Computed values

Compound	Symmetry	Case	expt.	Method	Remark	Result
tetragonal tin germanide (Sn3Ge)	No. 115	-	-	HSE06 hybrid DFT	-	density of states N(E) averaged over approximately EF ± 0.4 eV 0.058 states/eV per atom; enthalpy of mixing ΔH_mix with respect to pure Fd-3m germanium and Fd-3m tin 41.02 meV atom⁻¹
tetragonal silver selenide (Ag4Se3)	No. 141	-	-	HISS	-	density of states N(E) averaged over approximately EF ± 0.4 eV 0.330 states/eV per atom
orthorhombic ReWTeSe3	No. 31	-	-	HSE06 hybrid DFT	-	density of states N(E) averaged over approximately EF ± 0.4 eV 0.320 states/eV per atom
monoclinic Pb3Si2Ge	No. 8	-	-	vdW-DF2	-	density of states N(E) averaged over approximately EF ± 0.4 eV 0.146 states/eV per atom
tetragonal silver aluminum silicide (AgAl4Si)	No. 141	-	-	DFT-LDA	-	density of states N(E) averaged over approximately EF ± 0.4 eV 0.318 states/eV per atom
Nb3Rh	Pm-3n	-	-	LAK	-	density of states N(E) averaged over approximately EF ± 0.4 eV 0.747 states/eV per atom
Pt3Te2Se4	Cm	-	-	optB88-vdW	-	density of states N(E) averaged over approximately EF ± 0.4 eV 0.333 states/eV per atom
W2NiAl3	R-3m	-	-	optB88-vdW	-	density of states N(E) averaged over approximately EF ± 0.4 eV 0.384 states/eV per atom
γ-AlTi	-	-	-	DFT-LDA	-	density of states N(E) averaged over approximately EF ± 0.4 eV 0.921 states/eV per atom
Li3Rh6SiGe2	Immm	-	-	r2SCAN meta-GGA	-	density of states N(E) averaged over approximately EF ± 0.4 eV 0.249 states/eV per atom; highest Gamma-point phonon wavenumber of the calculated cell 477.2 cm⁻¹; enthalpy of mixing ΔH_mix from the Fm-3m end members LiRh2Ge and LiRh2Si 1.900 meV atom⁻¹
tetragonal Mn4Mg4Si3Ge	No. 107	uniaxial [110] strain of +1.5%	-	rev-vdW-DF2	not the ground state; doubtful: the result may owe much to the strain of another method's geometry	density of states N(E) averaged over approximately EF ± 0.4 eV 0.617 states/eV per atom; spin polarization ratio near the Fermi energy -20.46 %; maximum local spin moment 2.142 Bohr magnetons
cubic barium niobium tin oxide (Ba2NbSnO6)	No. 225	-	-	r2SCAN meta-GGA	-	density of states N(E) averaged over approximately EF ± 0.4 eV 0.202 states/eV per atom
monoclinic LaLu2Y3Bi6 intermetallic	No. 12	-	-	r2SCAN meta-GGA	-	density of states N(E) averaged over approximately EF ± 0.4 eV 0.124 states/eV per atom; highest Gamma-point phonon wavenumber of the calculated cell 161.6 cm⁻¹; enthalpy of mixing ΔH_mix from the R-3m end members LaYBi2 and LuYBi2 11.32 meV atom⁻¹
monoclinic lutetium tungsten oxide (LuWO4)	No. 13	at 5 GPa	-	r2SCAN+SOC	-	density of states N(E) averaged over approximately EF ± 0.4 eV 0.406 states/eV per atom
tetragonal Ga2In2Sb3As	No. 99	-	-	HISS	-	density of states N(E) averaged over approximately EF ± 0.4 eV 0.282 states/eV per atom
tetragonal Hf3NbRu2 intermetallic	No. 119	-	-	DFT-LDA	-	density of states N(E) averaged over approximately EF ± 0.4 eV 0.724 states/eV per atom
AlB2-type MnB2	-	uniaxial [1-100] strain of +1.5%	unstrained MnB2 (P6/mmm): ordered moment = 2.6 μB (powder, for Mn, neutron diffraction)	MS2	-	density of states N(E) averaged over approximately EF ± 0.4 eV 0.177 states/eV per atom; maximum local spin moment 2.824 Bohr magnetons
tetragonal rubidium silver magnesium antimonide (RbAg3Mg4Sb4)	No. 107	-	-	revTPSS	-	density of states N(E) averaged over approximately EF ± 0.4 eV 0.219 states/eV per atom
orthorhombic VMo intermetallic	No. 65	-	-	optB86b-vdW	-	density of states N(E) averaged over approximately EF ± 0.4 eV 0.928 states/eV per atom
rhombohedral Sn3Ge3Pb2	No. 160	-	-	HSE06 hybrid DFT	-	density of states N(E) averaged over approximately EF ± 0.4 eV 0.091 states/eV per atom
monoclinic IrPtAg2Cu6 intermetallic	No. 6	-	-	MS-PBEl	-	density of states N(E) averaged over approximately EF ± 0.4 eV 0.426 states/eV per atom
pyrite-type RuO2	-	-	-	OFR2	-	density of states N(E) averaged over approximately EF ± 0.4 eV 0.531 states/eV per atom
inverse spinel Fe3O4	-	-	ordered moment = 4 μB (powder, for Fe, 298 K, A (tetrahedral) site, room temperature uncertain)	r2SCAN+rVV10	-	density of states N(E) averaged over approximately EF ± 0.4 eV 0.466 states/eV per atom; spin polarization ratio near the Fermi energy -99.85 %; maximum local spin moment 3.960 Bohr magnetons
orthorhombic TiCu2 intermetallic	No. 63	-	-	r2SCAN meta-GGA	-	density of states N(E) averaged over approximately EF ± 0.4 eV 0.544 states/eV per atom
tetragonal SrY2Ag2Au intermetallic	No. 107	-	-	r2SCAN meta-GGA	-	density of states N(E) averaged over approximately EF ± 0.4 eV 0.645 states/eV per atom; highest Gamma-point phonon wavenumber of the calculated cell 156.0 cm⁻¹
triclinic NTe2O	No. 2	-	-	TASK	-	density of states N(E) averaged over approximately EF ± 0.4 eV 0.200 states/eV per atom
rhombohedral FePd3 intermetallic	No. 166	-	FePd3 (Cu3Au type, Pm-3m): ordered moment = 2.7 μB (for Fe)	optPBE-vdW	-	density of states N(E) averaged over approximately EF ± 0.4 eV 1.102 states/eV per atom; spin polarization ratio near the Fermi energy -54.71 %; maximum local spin moment 3.240 Bohr magnetons
monoclinic Nb6C5	-	-	-	HSE06 hybrid DFT	-	density of states N(E) averaged over approximately EF ± 0.4 eV 0.291 states/eV per atom
Hf2TaV3C4	C2	-	-	WC	-	density of states N(E) averaged over approximately EF ± 0.4 eV 0.375 states/eV per atom
monoclinic Mn6SSe2Te3	No. 6	-	-	DFT (PBEsol)	not the ground state	density of states N(E) averaged over approximately EF ± 0.4 eV 0.604 states/eV per atom; spin polarization ratio near the Fermi energy -43.44 %; G_Hill 11.06 GPa; Young's modulus (Voigt–Reuss–Hill average) 29.83 GPa; maximum local spin moment 4.314 Bohr magnetons; Hill-averaged Poisson ratio 0.349
hexagonal molybdenum gallium carbide (Mo3GaC2)	No. 194	-	-	r2SCAN+SOC	-	density of states N(E) averaged over approximately EF ± 0.4 eV 0.651 states/eV per atom
hexagonal titanium cobalt sulfide (Ti2CoS3)	No. 182	-	-	PBEsol+SOC	not the ground state	density of states N(E) averaged over approximately EF ± 0.4 eV 1.007 states/eV per atom; maximum local spin moment 1.657 Bohr magnetons; maximum absolute local orbital moment 0.131 Bohr magnetons